Computed values

G0W0@r2SCAN run on rubidium nickel selenide (Rb2Ni3Se4) (Fmmm) finished: minimum direct G0W0 band gap (r2SCAN starting point) = 1.43 eV, r2SCAN-based G0W0 direct–fundamental gap difference = 0.17 eV
r²SCAN run on europium gadolinium arsenide (EuGdAs) (I4/mmm) finished: calculated band-gap energy = 0.00 eV
an independent-particle absorption spectrum (r2SCAN+D4, shifted to HSE06's gap) run on LuSBr (Pmmn), gap: HSE06, wavelength: 589, thickness: 500 finished: Abbe number Vd = 19.9
r²SCAN run on vanadium chromium boride (V2CrB2) (P4/mbm) finished: mass density = 6.17 g cm⁻³, energy relative to competing phases = 20 meV per atom, atomization energy per atom = 5.76 eV atom⁻¹
r2SCAN+rVV10 run on Th2IrCl2 (P-3m1) finished: calculated isolated monolayer bandgap = 0.00 eV
r2SCAN+rVV10 run on copper iodide (CuI) (Pa-3) finished: volume = 24.6 Å3/atom; vs experiment: CuI (F-43m): volume = 29.08 Å³/atom (diffraction)
G0W0 with the Bethe-Salpeter equation (from r2SCAN) run on Ba3Se2Cl2 (R-3m) (remark: estimated for the indirect exciton, with the direct one at 4.20 eV) finished: calculated optical energy gap from BSE on top of G0W0 = 4.01 eV
GGA-PBE run on cesium barium indium selenide (CsBaInSe3) (Cmcm) finished: formation energy = -1.29 eV atom⁻¹